Calculated properties

Calculations on AgZn2AlSe4 [I-42m] with r2SCAN+rVV10 yield a mean atomic volume of 23 Å³ per atom.

With PBEsol, we obtain for Ti$_{2}$MoGe$_{2}$ [P4/mbm] a pressure coefficient dν/dP of the highest optical mode at Γ of 3.59 cm⁻¹ per GPa, a mode Grüneisen parameter of the highest-frequency zone-center phonon of 1.78, a pressure slope dν/dP of the highest-wavenumber Raman band of 3.59 cm⁻¹ per GPa, a lowest Grüneisen coefficient of Brillouin-zone-centre vibrations with frequencies exceeding 50 cm⁻¹ of 1.13, a B (hydrostatic compression) of 169 GPa and an ω$_{max}$(Γ) without LO-TO splitting of 342 cm^-1.

With Boltzmann equation in r2SCAN, we obtain for Ac$_{2}$MnO$_{5}$ [Pnma] (temperature: 500) a mean fractional phonon linewidth at T = 500 K from r²SCAN Boltzmann transport calculations of 6.07 % and an off-diagonal share of the lattice thermal conductivity at 500 K from r2SCAN Boltzmann transport of 41.45 %.

Calculations on SrCaSn [Pnma] with r2SCAN+rVV10 yield a mean atomic volume of 34 Å³ per atom. Experimentally, it has a volume of 35.12 Å³/atom (diffraction).

Calculations on CaMnO3 [Pnma] with r2SCAN+U yield a calculated E$_{g}$^dir of 1.61 eV. In experiments on it, the band gap is 1.55 eV (onset of optical conductivity).

With HSE06, we obtain for double perovskite Ca$_{2}$ScSbO$_{6}$ a net spin moment of 0.0 μB per atom.

Calculations on La$_{3}$ZnGa$_{2}$ [P-3m1] with r2SCAN yield a width of the hyperbolic energy window of 0.00 eV, a CIE 1976 a,b chroma of 5, a perceptual lightness L* of 83.3, an a* (+ red, − green) of -5, a CIELAB b* of 2 and a minimum ħω_p over polarizations of 2.90 eV.

Calculations on stannite-type CuZn$_{2}$GaSe$_{4}$ with r2SCAN+rVV10 yield a maximum acousto-optic figure of merit M$_{2}$ for longitudinal waves of 21.25 10⁻¹⁵ s³/kg, a Brillouin figure (n⁷p²/ρv)_max of 112 10⁻⁹ m² s/kg, a mean refractive index change per unit pressure of -9.28 10⁻³ per GPa and a largest stress-optical coefficient of 26.07 per TPa.

With r2SCAN, we obtain for ordered ZnSn$_{0.5}$Ge$_{0.5}$As$_{2}$ [I-4] a net spin moment of 0.0 μB per atom.

Calculations on the (221) surface plane of B2 HfCo [Pm-3m] with r2SCAN yield a specific surface energy of 2.5 J/m^2.

Calculations on the (010) surface plane of Rb$_{2}$Au$_{4}$Cd$_{5}$ [Fmmm] with r2SCAN yield a specific surface energy of 0.4 J/m^2.

Calculations on the (10-10) surface of WRh3 [P63/mmc] with r2SCAN yield a vacuum work function of 4.8 eV.